Computed values

Crystal	Symmetry	Case	measured	Functional	Remark	Result
tetragonal BeInAlSe4	I-4, tetragonal	-	-	HSE06	-	mean atomic volume 24.2 Å3/atom
CaRh3Sn2	P6mm	-	-	SOGGA	-	mean atomic volume 19.4 Å3/atom
cubic MgZrIrCo	F-43m, cubic	under biaxial strain of +1.5% in the (110) plane	-	r2SCAN	without LO-TO splitting	maximum zone-center phonon frequency (no LO-TO splitting) 315 cm^-1
layered perovskite K2SrTa2O7	-	under 9 GPa pressure	K2SrTa2O7 (I4/mmm) at ambient pressure: a = 3.986, c = 21.785 Å (powder X-ray diffraction)	r2SCAN	-	length of lattice vector a 3.915 Å; unit-cell parameter c 21.00 Å; ρ 6.598 g/cm^3; average distance from each atom to its closest neighbor 2.089 Å; shortest center-to-vertex distance in the K coordination polyhedron 2.518 Å; largest K–ligand distance in the first coordination shell 2.935 Å